Computed values

Compound & Symmetry & System & Functional & Remark & Result & lab value \\
\hline
Ta3Nb & Fm-3m & point defect V_Ta⁰ (next to 8 Ta), 32 atoms/cell & PBEsol & - & average outward displacement of the defect's nearest neighbors -0.133 Å; maximum host-atom displacement 0.133 Å & - \\
NbMoS3Se & P3m1 & point defect P_S (site 1 of 3), substituted fraction x = 1/12 & LDA & doubtful: the cells may differ in a second way, such as a distortion that only some of them made, so their differences needn't come from the stated change & DOS within ~0.4 eV of E_F 0.435 states/eV per atom & - \\
Cd5S3Se2 & Cm & point defect Cd_Se⁰ (site 1 of 2), 30 atoms/cell & r2SCAN & - & average outward displacement of the defect's nearest neighbors 0.136 Å; maximum host-atom displacement 0.397 Å & - \\
beta-Zn2V2O7 & C2/m & - & PBEsol & - & computed band-gap energy 1.94 eV & - \\
orthorhombic tridymite (SiO2) & C2221 & (110) slab, 4.4 Å thick film & PBE & - & electron affinity 2.59 eV & SiO2 (amorphous): electron affinity = 0.9 eV (300 K, approximate) \\
rhombohedral Sb & R-3m & - & PBE & - & mean atomic volume 32.0 Å3/atom & volume = 30.21 Å³/atom (299 K, diffraction) \\
ZnSnSb2 & I-42d & point defect Ag_Zn, substituted fraction x = 1/8 & r2SCAN & - & computed E_LUMO − E_HOMO 0.000 eV & - \\
LaCuOSe & P4/nmm & Sr substituting for La, 12.5% Sr & r2SCAN & - & unit-cell parameter a 4.062 Å; c-axis lattice parameter 8.907 Å; mean distance between the dopant and its 4 nearest neighbours 2.483 Å; ΔV_atom/V_atom 1.414 % & - \\
GeSi3C3Sn(010) surface & Cm & 3.4 Å thick film & PBE & - & work function 4.72 eV & - \\
NbCo2 & Fd-3m & point defect Ti_Nb, substituted fraction x = 1/8 & PBEsol & - & substitution energy -0.42 eV & - \\
GeSb2Te4 & R-3m & - & PBEsol & - & formation energy -0.01 eV atom⁻¹ & formation enthalpy = -79.14 kJ/mol (layered tetradymite-like, 298 K, silver-saturated, extrapolated from 455-505 K, EMF of galvanic cells) \\
InBAl2Sb3P & Amm2 & - & PBEsol & - & ρ 4.808 g/cc; ⟨d_NN⟩ 2.348 Å; unit-cell parameter a 8.344 Å; cell parameter along the b axis 8.161 Å; c-axis lattice parameter 11.68 Å; average Sb nearest-neighbor distance 2.393 Å & - \\
WMo & Cmmm & - & PBEsol & - & unit-cell parameter a 3.139 Å; cell parameter along the b axis 4.445 Å; c-axis lattice parameter 4.447 Å; ρ 14.97 g/cc; ⟨d_NN⟩ 2.721 Å; shortest interatomic contact 2.721 Å & - \\
Y2Sc2InN5 & C2/m & point defect V_Y⁰, 30 atoms/cell & r2SCAN & doubtful: the moment doesn't fit the electron count, so bands are partly filled on this k-mesh & total spin magnetic moment of the cell 2.491 μB; maximum site-projected spin moment 0.264 μB & - \\
2H-WTe2 & - & freestanding sheet, 1-layer & vdW-DF-cx & - & electron affinity 3.84 eV & - \\
romarchite (SnO) & - & biaxially strained by +0.5% in the (001) plane & PBE+D3(BJ) & - & DOS within ~0.4 eV of E_F 0.040 states/eV per atom & - \\
In3GaSe3S & Pm & - & PBE+D3(BJ) & - & directionally averaged hole effective mass (harmonic mean) 0.140 m_0 & - \\
GeSb2Se2Te2 & R3m & freestanding sheet, 1-layer & TPSS & doubtful & ionization potential (IP) 4.89 eV & - \\
Cd2Al4Se7S & R3m & - & LDA & - & ρ 5.022 g/cc; ⟨d_NN⟩ 2.512 Å; unit-cell parameter a 7.537 Å; c-axis lattice parameter 18.50 Å; average bond length from S to its 4 closest atoms 2.463 Å; average bond length from Se to its 4 closest atoms 2.550 Å & - \\
ZnO & F-43m & - & PBE & - & mean atomic volume 12.3 Å3/atom & ZnO (P63mc): volume = 11.90 Å³/atom (293 K, diffraction) \\
WMoS4 & Pm & sheet, 2 layers & HSE06@PBE & - & computed band-gap energy 1.78 eV & WMoS4 (alloy, P63/mmc): band gap = 2.2 eV (1 layer, 300 K, scanning tunnelling spectroscopy) \\
Hf2ZrC3 & P-3m1 & - & PBE & - & unit-cell parameter a 3.304 Å; c-axis lattice parameter 8.096 Å; ρ 10.51 g/cc; ⟨d_NN⟩ 2.334 Å; shortest interatomic contact 2.331 Å & - \\
PbGeSSe(110) surface & Pmn21 & 7.6 Å thick film & LDA & doubtful: it includes the strain energy of another functional's geometry & surface energy per unit area 0.46 J/m^2 & - \\
WMoSe4 & P-6m2 & point defect V_Se⁰ (next to 3 Mo), 24-atom supercell, referenced to the pure elements & PET-OMat-S (machine-learned potential) & doubtful: it includes the strain energy of another functional's geometry & ΔE_f 2.72 eV & - \\
YAuZn4 & P6/mmm & - & PBE & - & mean atomic volume 17.8 Å3/atom & - \\
Mg5ZnO6 & C2/m & - & PBE & - & computed largest eigenvalue gap in the neighborhood of the Fermi level 3.478 eV; computed E_LUMO − E_HOMO 3.478 eV & - \\
PbRuO4 & P-421m & (100) surface, 9.5 Å film & PBE & - & surface energy per unit area 0.18 J/m^2 & - \\
PbSn3O4 & P4mm & freestanding sheet, 3-layer & PBE+D3(BJ) & - & ⟨d_NN⟩ 2.242 Å; separation of the outermost nuclei along the surface normal 12.28 Å; avg. interlayer spacing 4.913 Å & - \\
MgCl2 & - & sheet & rev-vdW-DF2 & - & ionization potential (IP) 8.83 eV & - \\
chalcopyrite ZnGeAs2 & I-42d & point defect V_Ge⁰, 32-atom supercell, referenced to the pure elements & r2SCAN+D3(BJ) & doubtful: it includes the strain energy of another functional's geometry & ΔE_f 3.87 eV & - \\
cubic CdF2(111) surface & - & 15.9 Å thick film & PBE & - & electron affinity 5.28 eV & CdF2 (fluorite, Fm-3m): electron affinity = 4 eV (single crystal, photoemission yield) \\
SnGeBi4Te8 & P-1 & - & SCAN & - & computed E_g (direct) 0.481 eV & - \\